ZrHfSe3Te (Pm), In atom occupying a Zr lattice site (In_Zr), on 1 of 4 sublattice sites; DFT-PBE (remark: doubtful: it includes the strain energy of another functional's geometry); substitution energy: 3.3 eV
Pb2Sn2SeS5, sheet; SevenNet-0 (machine-learned potential) (remark: doubtful: it includes the strain energy of another functional's geometry); energy of mixing from PbSnSe3 and PbSnS3 as such sheets: 3.505 meV/atom
SnHf2S6 (C2/m), 2D form, layer number N = 1; PW91; ionization potential: 6.6 eV
TaWS2Se2 (P3m1); optB88-vdW; density of states within about 0.4 eV of the Fermi level: 0.369 states/eV per atom
half-Heusler NiMnAs, (110) slab, film 10.0 angstroms in thickness; DFT-r2SCAN; magnetic moment: 1.4 μB/atom
α-cristobalite GeO2, (001) slab, film 10.8 angstroms in thickness; DFT-r2SCAN; mean distance to the nearest neighbour: 1.718 Å; distance between the film's outermost nuclei: 9.933 Å; shortest distance between two atoms: 1.624 Å
TiZrSi2Ge2 (P2); DFT-r2SCAN; mean distance from Zr to its 10 nearest neighbours: 2.813 Å
Zn5Cd2MgO8 (P3m1), Fe atom occupying a Zn lattice site (Fe_Zn) (site 2 of 5), on 1 of 15 sublattice sites; DFT-PBEsol; substitution energy: 0.6 eV
In3P2Sb (P3m1); PET-MAD-S 1.6 (machine-learned potential); volume: 29 Å³/atom
Pb2ZrTiO6 (P4mm), neutral Ti-on-Pb antisite, 30-atom cell; rSCAN; computed widest gap near the Fermi level: 2.280 eV; computed gap between filled and empty levels: 0.460 eV
ScBa2CAs (P-6m2), (11-20) slab, film 4.2 angstroms in thickness; DFT-PBE; density of states within about 0.2 eV of the Fermi level: 0.733 states/eV per atom
MnNiAlSi (F-43m), (110) surface, 4.0 Å film; DFT-r2SCAN (remark: doubtful); density of states within about 0.2 eV of the Fermi level: 0.450 states/eV per atom; spin polarisation near the Fermi level: -11.45 %
zinc-blende GaAs (F-43m), (110) surface, 22.4 Å film; MS2; computed smallest direct gap: 0.896 eV [lab value: bulk GaAs (cubic, F-43m): band gap 1.42 eV (direct)]
InAlS3 (R3c); PET-OMat-S+D3(BJ) (machine-learned potential); elastic constant C44: 28.83 GPa; highest zone-centre vibration of the computed cell: 373.2 cm⁻¹; Poisson's ratio (Hill average): 0.327; longitudinal speed of sound in a polycrystal: 5.652 km/s; transverse speed of sound in a polycrystal: 2.864 km/s; elastic Debye temperature: 356.6 K
InBiSnTe4 (R3m), 2D form, 2L; rev-vdW-DF2 (remark: doubtful); electron affinity: 4.7 eV
AlS, Sn atom occupying an Al lattice site (Sn_Al) in a sheet, on 1 of 18 sublattice sites; DFT-PBEsol (remark: doubtful); work function: 4.3 eV
perovskite KMgF3 (Pm-3m), Rb substituting for K, 1 in 7; DFT-r2SCAN; computed widest gap near the Fermi level: 8.338 eV; computed gap between filled and empty levels: 8.338 eV
2H-SnS2, 2D form, layer number N = 1; rev-vdW-DF2; electron affinity: 5.4 eV [lab value: SnS2 (P-3m1): electron affinity 4.24 eV]
zinc-blende BiTl; r²SCAN+SOC (remark: doubtful: it includes the strain energy of another functional's geometry); formation energy: 0.1 eV/atom
Al3CoRu2 (Cmmm); SevenNet-0 (machine-learned potential); lowest optical phonon at the zone centre (negative if imaginary): 84.90 cm⁻¹
rock-salt AgCl (Fm-3m), (110) slab, film 15.4 angstroms in thickness; PET-OMAD-S+D3(BJ) (machine-learned potential); surface energy: 0.7 J/m2
BeLiBO3 (P-1), (010) slab, film 11.9 angstroms in thickness; DFT-PBEsol; computed smallest direct gap: 4.760 eV
HfCo2Si2 (I4/mmm); DFT-PBEsol; density of states within about 0.2 eV of the Fermi level: 0.489 states/eV per atom
TaY3O7 (Cmcm); DFT-r2SCAN; volume: 13 Å³/atom [lab value: TaY3O7 (C2221): volume 13.17 Å³/atom (diffraction)]
Os2CsO6 (I4_1/amd), neutral Cs monovacancy (V_Cs), 36-atom supercell, elemental reference states; DFT-r2SCAN; formation energy: 4.1 eV
marshite (CuI), (110) slab, film 8.4 angstroms in thickness; HSE06+D3(BJ); computed smallest direct gap: 3.092 eV [lab value: bulk CuI (F-43m): band gap 2.94 eV (300 K, direct)]
VS2, 2D form; DFT-r2SCAN; largest spin moment on one atom: 0.965 μB
Rb2N2O3S3 (Pm); DFT (LDA); computed band gap: 1.1 eV
moncheite (PtTe2), As atom occupying a Te lattice site (As_Te), on 1 of 18 sublattice sites; optB88-vdW; density of states within about 0.4 eV of the Fermi level: 0.357 states/eV per atom
KAgCu6O4 (R-3m); MACE-MPA-0 (machine-learned potential) (remark: doubtful: it relaxed to a cell whose proportions differ from the given one's by over 8%); elastic constant C11: 70.91 GPa; elastic constant C12: 60.35 GPa; elastic constant C13: 46.40 GPa; elastic constant C33: 64.87 GPa; elastic constant C44: 0.23 GPa; highest zone-centre vibration of the computed cell: 644.6 cm⁻¹
MoNaO2 (R-3m), (11-20) slab, film 8.5 angstroms in thickness; WC; computed band gap: 0.0 eV
NaMo3Se3 (P63/m); DFT-PBE; formation energy: -0.6 eV/atom